1. Ba2La4O7S (R3m): DD-RSH-CAM computed smallest direct gap 5.712 eV
2. rock salt InN (Fm-3m), -1.6% isotropic strain within the (110) plane: SOGGA (remark: without LO-TO splitting) highest zone-center phonon frequency 343 cm⁻¹ [experiment: InN (F-43m): highest zone-centre phonon = 457 cm⁻¹ (film, Raman scattering)]